Simulation summary

At the PBEsol+SOC level, FeCo2Pd in P4/mmm shows a net moment of 1.60 μB/atom.
According to DFT (r2SCAN), Ti2AlSi2 in Immm, No. 71 has an energy of formation of -0.60 eV/atom.
At the TM level, Sr3Ga in P4/mmm, No. 123 (remark: doubtful) shows a mean Fermi velocity of 3.234 10⁵ m/s.
According to r2SCAN+SOC, AsSb2Se4 in R-3m, No. 166 has a density of states within about 0.2 eV of the Fermi level of 0.394 states/eV per atom.
According to DFT-PBEsol, L12 Pt3In (ε_[110] = -0.8%, uniaxial) has a volume of 15.9 Å³/atom. When unstrained Pt3In (Pm-3m) is measured, the volume is 15.86 Å³/atom (diffraction).
According to hybrid DFT (HSE06), ordered CrTeCl0.5I0.5 in Pmm2, No. 25 has a computed band gap of 0.00 eV.
At the DFT (LDA) level, CoRhCl6 in R-3 (at 12 GPa) shows a largest spin moment on one atom of 0.000 μB.
At the hybrid DFT (HSE06) level, TiCuPtAl in F-43m shows a computed band gap of 0.00 eV.
At the PBEsol+SOC level, Mn6PtPd in Fm-3m, No. 225 shows a density of states within about 0.2 eV of the Fermi level of 1.292 states/eV per atom, a largest spin moment on one atom of 0.474 μB and a largest orbital moment on one atom, in size of 0.017 μB.
At the PBEsol+D3 level, ordered In0.5Al0.5P0.5Sb0.5 in P3m1, No. 156 shows a shear modulus (Hill average) of 28.70 GPa, a Young's modulus (Hill average) of 74.43 GPa, an elastic constant C11 of 103.4 GPa, an elastic constant C12 of 43.69 GPa, an elastic constant C13 of 31.55 GPa and an elastic constant C33 of 129.9 GPa.
At the N12 level, MnPt4CoNi3 in Imm2, No. 44 shows a density of states within about 0.2 eV of the Fermi level of 1.097 states/eV per atom, a spin polarisation near the Fermi level of -35.35 % and a largest spin moment on one atom of 3.115 μB.
According to hybrid DFT (HSE06), ScB4N5 in I-4 has a volume of 7.1 Å³/atom.
According to DFT (LDA), HfPtS3Te in P3m1, No. 156 has a computed smallest direct gap of 0.893 eV.
According to DFT-PBEsol, VCd3 in Pm-3m, No. 221 (remark: not the ground state; doubtful: the run may have ended in a false, metastable or unconverged electronic or spin state) has an orbital moment of the most magnetic element of -0.075 μB.
According to TM, ordered Mg0.25Hg0.75Se in Pmm2, No. 25 (remark: doubtful: it includes the strain energy of another functional's geometry) has an energy relative to the I-42m order of -1.389 meV/atom.
According to DFT (r2SCAN), ordered Cs2Sr0.5Ca0.5MgBi2 in P1, No. 1 has an energy of formation of -0.76 eV/atom.
According to DFT-PBEsol, Cs2AgCl in Cmcm has a lowest optical phonon at the zone centre (negative if imaginary) of 16.85 cm⁻¹.
According to v2-sregTM, MnPd2Sn in Fm-3m, No. 225 has a net moment of 1.04 μB/atom. When it is measured, the saturation moment per atom is 1.05 μB (ground state).
At the DFT (LDA) level, Cu4As6N12O in I-43m, No. 217 shows a density of states within about 0.4 eV of the Fermi level of 0.608 states/eV per atom, a spin polarisation near the Fermi level of -17.98 % and a largest spin moment on one atom of 0.314 μB.
At the rMS-RPBEl level, MnFe2Pd2Ni7 in Pmm2, No. 25 (ε_biax = +3% in the (001) plane, all other strains zero) shows a net moment of 1.31 μB/atom.
At the MACE-MPA-0 (machine-learned potential) level, WCoGe in Pnma, No. 62 shows a lowest optical phonon at the zone centre (negative if imaginary) of 63.77 cm⁻¹.
At the DFT (r2SCAN) level, MgCuHfO4 in Imma, No. 74 shows an energy of formation of -2.60 eV/atom.
At the PET-OMat-S (machine-learned potential) level, Ni5Al in P4/mmm, No. 123 shows an energy of formation of -0.18 eV/atom.
According to SCAN+rVV10, Pd2B in Pnnm (-2.4% uniaxial strain along [010]) has a density of states within about 0.2 eV of the Fermi level of 0.265 states/eV per atom.